DFT results

At the revTPSS level, monoclinic ordered HfSi1.25Ge0.75 (Cm) (remark: doubtful: it includes the strain energy of another functional's geometry) shows a formation energy of -0.66 eV/atom.
According to r2SCAN, cubic SnNb (Pm-3m) has a formation energy of 0.15 eV/atom.
According to HSE06, RhAlCu2 (Pmm2) (-1% biaxial strain in the (001) plane) has a calculated band gap of 0.00 eV.
According to HSE06, trigonal Hg4Mg2SSe5 (P3m1) (-2% isotropic strain within the (0001) plane) has a calculated band gap of 0.43 eV.
At the PBEsol level, orthorhombic GaCu2YCa (Imm2) (constrained to the CaYIr2Ga lattice) shows a density of states within about 0.2 eV of the Fermi level of 0.584 states/eV per atom.
At the LDA level, orthorhombic AgSbTe2 (silver antimony ditelluride) (Cmmm) (remark: doubtful) shows a mean Fermi velocity of 8.014 10⁵ m/s.
In the lab, S (Fddd) at ambient pressure shows a volume of 25.78 Å³/atom (diffraction). At the rev-vdW-DF2 level, triclinic S (elemental sulfur) (P-1) (at 1 GPa) shows a volume of 24.1 Å³/atom.
According to HSE06, tetragonal ReW8 (I4/mmm) has a calculated band gap of 0.00 eV.
At the SevenNet-0 (machine-learned potential) level, tetragonal CdPb2S3 (I4/mmm) (+1.5% isotropic strain within the (110) plane) shows an energy relative to the unstrained cell of 3.017 meV/atom and a mean in-plane stress, positive in tension of 1.181 GPa.
According to DSH, trigonal Cr2InAlO8 (P-3m1) (constrained to the ScInCr2O8 lattice) has a calculated band gap of 3.52 eV.
At the rev-vdW-DF2 level, tetragonal PbClI (P4/nmm) shows a density of 6.705 g/cm³, a mean distance to the nearest neighbour of 3.154 Å, a lattice constant a of 4.678 Å, a lattice constant c of 8.363 Å and a mean distance from the Pb site to its 6 nearest neighbours of 3.154 Å.
At the TM level, tetragonal SnAl2Te (I-42d) (remark: doubtful) shows a hole mass (harmonic mean over directions) of 0.223 m_e.